When unstrained MgAl2O4 (cubic spinel, Fd-3m) is measured, the highest zone-centre phonon is 768 cm⁻¹ (single crystal, confocal Raman). Within r2SCAN+D3(BJ), normal spinel magnesium aluminum oxide (+2.4% strain applied along the [111] axis) (remark: without LO-TO splitting) is found to have a highest zone-center phonon of 766 cm⁻¹. lanthanum sesquiselenide (P-3m1) was studied in r2SCAN+D3(BJ) (remark: without LO-TO splitting), where its highest zone-center phonon equals 178 cm⁻¹. Within hybrid DFT (HSE06), CdZn2S2Se (C222) ((001) biaxial strain, ε = +1%) (remark: without LO-TO splitting) is found to have a highest zone-center phonon of 313 cm⁻¹. Eu2Cu2SiGe (P-6m2) was studied in HISS (remark: doubtful: it relaxed to a cell whose proportions differ from the given one's by over 8%; without LO-TO splitting), where its highest zone-center phonon equals 285 cm⁻¹. Al3BPAsSb2 (Amm2) was studied in PBEsol+D3(BJ)-ATM (remark: without LO-TO splitting), where its highest zone-center phonon equals 535 cm⁻¹. Within DFT (PBEsol), W2CuCS2 (P3m1) (remark: without LO-TO splitting) is found to have a highest zone-center phonon of 667 cm⁻¹. GeZr4S3Se7 (P3m1) was studied in rVV10 (remark: without LO-TO splitting), where its highest zone-center phonon equals 306 cm⁻¹. Within DFT (PBEsol), Mg2Zn3S5 (R3m) (remark: without LO-TO splitting) is found to have a highest zone-center phonon of 393 cm⁻¹. Ca2O2Cl3 (C2/m) was studied in hybrid DFT (HSE06) (remark: without LO-TO splitting), where its highest zone-center phonon equals 1229 cm⁻¹. When unstrained ZnS (F-43m) is measured, the highest zone-centre phonon is 277 cm⁻¹ (Raman scattering at room temperature). 8H-ZnS (P63mc) (+1.6% biaxial strain in the (11-20) plane, other dimensions held) was studied in DFT (r2SCAN) (remark: without LO-TO splitting), where its highest zone-center phonon equals 329 cm⁻¹. Within SevenNet-0 (machine-learned potential), Sr4ZnIn (P4/mmm) (remark: without LO-TO splitting) is found to have a highest zone-center phonon of 91 cm⁻¹. Within hybrid DFT (HSE06), MgTi2O4 (Fd-3m) (+3% biaxial strain in the (110) plane) (remark: without LO-TO splitting) is found to have a highest zone-center phonon of 633 cm⁻¹. Within DFT (PBEsol), CaHfNi2 (P4/mmm) (remark: without LO-TO splitting) is found to have a highest zone-center phonon of 195 cm⁻¹. BeHg2Zn2Se5 (I-4m2) ([100] axis strained by +2.4%, remaining dimensions unchanged) was studied in hybrid DFT (HSE06) (remark: without LO-TO splitting), where its highest zone-center phonon equals 467 cm⁻¹. YZn5Sb (P4/mmm) was studied in SevenNet-0 (machine-learned potential) (remark: without LO-TO splitting), where its highest zone-center phonon equals 178 cm⁻¹. 3R-TaSe2 (R3m) (at 6 GPa) was studied in rVV10 (remark: without LO-TO splitting), where its highest zone-center phonon equals 251 cm⁻¹. In the lab, unstrained Cu2ZnSnSe4 (I-4) shows a highest zone-centre phonon of 236 cm⁻¹ (powder, Raman). kesterite Cu2ZnSnSe4 (I-4) (+4.5% shear strain between [110] and [001]) was studied in PET-OMAD-S+D3(BJ) (machine-learned potential) (remark: without LO-TO splitting), where its highest zone-center phonon equals 234 cm⁻¹. MgNi2Al (P4/mmm) was studied in MACE-MPA-0 (machine-learned potential) (remark: without LO-TO splitting), where its highest zone-center phonon equals 301 cm⁻¹. LaAuSn (P63mc) (+2% biaxial strain in the (0001) plane, other dimensions held) was studied in DFT (PBEsol) (remark: without LO-TO splitting), where its highest zone-center phonon equals 140 cm⁻¹. When unstrained HfZrSi2O8 (alloy, I41/amd) is measured, the highest zone-centre phonon is 1014 cm⁻¹ (Raman spectroscopy). Within DFT (r2SCAN), HfZrSi2O8 (I-4) ((001) biaxial strain, ε = -1.2%) (remark: without LO-TO splitting) is found to have a highest zone-center phonon of 918 cm⁻¹. Ca2Ni3P4 (P-4m2) was studied in DFT (PBEsol) (remark: without LO-TO splitting), where its highest zone-center phonon equals 389 cm⁻¹. Zr3TaC2N2 (R-3m) was studied in DFT (r2SCAN) (remark: without LO-TO splitting), where its highest zone-center phonon equals 652 cm⁻¹. Within DFT (PBEsol), ZnGa2SiAs4 (I-42m) ((100) biaxial strain, ε = +2%) (remark: without LO-TO splitting) is found to have a highest zone-center phonon of 368 cm⁻¹. Within PET-OMat-S (machine-learned potential), TiNb2Pt (P42/mmc) (remark: without LO-TO splitting) is found to have a highest zone-center phonon of 306 cm⁻¹. Within PET-OMat-S (machine-learned potential), KPN2 (Fd-3m) (on the lattice of RbPN2) (remark: without LO-TO splitting) is found to have a highest zone-center phonon of 1213 cm⁻¹. SnH3Cl (Cmc21) (pressure: 4 GPa) was studied in HSE06+D3 (remark: without LO-TO splitting), where its highest zone-center phonon equals 2080 cm⁻¹. omega-titanium (+0.75% strain applied along the [0001] axis) was studied in hybrid DFT (HSE06) (remark: without LO-TO splitting), where its highest zone-center phonon equals 248 cm⁻¹. Mg3HgTe4 (Pm) (keeping the Cd3HgTe4 lattice) was studied in DFT (r2SCAN) (remark: without LO-TO splitting), where its highest zone-center phonon equals 258 cm⁻¹. Within DFT (r2SCAN), SrZnSn (P63/mmc) (remark: without LO-TO splitting) is found to have a highest zone-center phonon of 193 cm⁻¹. Ag2CaPbBr6 (R3) was studied in vdW-DF (remark: without LO-TO splitting), where its highest zone-center phonon equals 166 cm⁻¹. HfPtS2Se2 (C2/m) was studied in optB88-vdW (remark: without LO-TO splitting), where its highest zone-center phonon equals 323 cm⁻¹. Within DFT (r2SCAN), VNO (P21/c) (remark: without LO-TO splitting) is found to have a highest zone-center phonon of 798 cm⁻¹.